First-principles data

| Compound | Symmetry | Case | Method | Remark | Result | experiment |
|---|---|---|---|---|---|---|
| CuPN<sub>2</sub> | I-42d, #122 | - | mBJ | - | average electron effective mass 0.43 mₑ | - |
| Pb<sub>4</sub>HgSe<sub>5</sub> | I4/mmm, #139 | - | PET-OMat-S (machine-learned potential) | - | cell volume per atom 29.0 Å³/atom | - |
| Hf<sub>3</sub>Au | P4/mmm, #123 | - | HSE06 | doubtful: it includes the strain energy of another functional's geometry | enthalpy of formation -0.28 eV atom⁻¹ | - |
| Hf2ZrO | Cc | - | MS-B86bl | - | cell volume per atom 17.3 Å³/atom | - |
| Sn<sub>4</sub>S<sub>3</sub>Te | Amm2, #38 | (100) in-plane biaxial strain of +1.6% | optB88-vdW | - | cell volume per atom 27.9 Å³/atom | - |
| BaNi<sub>2</sub>O<sub>3</sub> | Cmmm, #65 | - | PET-OMat-S (machine-learned potential) | doubtful: it relaxed to a cell whose proportions differ from the given one's by over 8% | cell volume per atom 15.2 Å³/atom | - |
| Pd<sub>6</sub>InGe | Fmmm, #69 | - | WC | - | density of states within about 0.2 eV of the Fermi energy 0.485 states/eV per atom | - |
| matlockite-type bismuth(III) oxyiodide | - | - | rVV10 | - | cell volume per atom 25.4 Å³/atom | volume = 24.34 Å³/atom (295 K, diffraction) |
| C<sub>2</sub>H<sub>8</sub>ClNOPb | P-1, #2 | - | PBEsol+D3(BJ) | doubtful | hole effective mass m<sub>h</sub>* harmonically averaged over directions 5.824 mₑ | - |
| La<sub>4</sub>O<sub>3</sub> | I4/mmm, #139 | - | HSEsol | - | density of states within about 0.2 eV of the Fermi energy 0.462 states/eV per atom | - |
| SiF<sub>4</sub> (silicon(IV) fluoride) | C2/c, #15 | +2% (001) biaxial strain, out-of-plane dimension fixed | HSE06+D3 | - | theoretical min. direct gap 10.28 eV; elastic strain energy -1.057 meV/atom; average in-plane stress (σ<sub>xx</sub> + σ<sub>yy</sub>)/2 (tensile > 0) 0.321 GPa | - |
| Y3FeSn | Pm-3m | - | PBEsol+DMFT | - | long-time d-shell moment in the paramagnet (maximum over sites) 0.164 Bohr magnetons; largest instantaneous d-shell magnetic moment 1.640 Bohr magnetons; mass enhancement m*/m 1.076 | - |